With MACE-MPA-0 (machine-learned potential), we obtain for α-SnSe (Pnma) (remark: doubtful: it includes the strain energy of another functional's geometry) a heat of formation of -0.44 eV atom⁻¹. In experiments on it, the formation enthalpy is -88.6 kJ/mol.

Calculations on ordered Pb2ZnSe0.5Te2.5 (Pm) (ε_biax = -2.4% in the (010) plane, all other strains zero) with PBE yield a mean nearest-neighbour distance of 2.834 angstrom, a smallest first-neighbour distance of zinc of 2.589 angstrom and a distance from zinc to the furthest atom in its first coordination sphere of 2.719 angstrom.

With PBEsol, we obtain for a nanosheet of SnS2 (tin(IV) sulfide) (in-plane εxx = εyy = +1.5%) a mean nearest-neighbour distance of 2.584 angstrom, a thickness between the outermost atoms of 2.910 angstrom, a smallest first-neighbour distance of tin of 2.584 angstrom and a distance from tin to the furthest atom in its first coordination sphere of 2.584 angstrom.

With PBE, we obtain for ordered Sc0.5In0.5N (R-3m) (ε_biax = +1% in the (10-10) plane) (remark: without LO-TO splitting) a highest optical phonon frequency at Γ of 554 1/cm.

With PBEsol, we obtain for strontium calcium silicide (SrCaSi) (Pnma) a length of lattice vector a of 7.979 angstrom, a b lattice parameter of 4.891 angstrom, a c of 9.017 angstrom, a D_calc of 2.941 g/cm3 and a mean nearest-neighbour distance of 3.085 angstrom. In experiments on SrCaSi (Pnma), a = 8.108, b = 4.944, c = 9.17 Å (single crystal, single-crystal X-ray diffraction, on the paper's own axes).

Calculations on Ni2AsCl (P4mm) (on the lattice of Cu2AsCl) with LDA yield a calculated bandgap energy of 0.00 eV.

Calculations on Fe (iron) (I4/mmm) (ε_biax = -3.6% in the (110) plane) with PBEsol yield a D(E) averaged from about 0.4 eV below to about 0.4 eV above EF of 1.401 states/eV per atom, a highest spin moment of any atom of 0.985 μ_B, an elastic strain energy of 31.59 meV/atom and a mean in-plane stress σ∥ (positive = tensile) of -14.21 GPa. When unstrained Fe (γ (fcc)) is measured, the ordered moment is 0.7 μB (for Fe, precipitates in fcc copper, 1.5-4.6 K, neutron diffraction).

Calculations on hafnium titanium vanadium silicide (Hf2TiVSi4) (Pmm2) with PBEsol yield a cell volume per atom of 15.4 Å3/atom.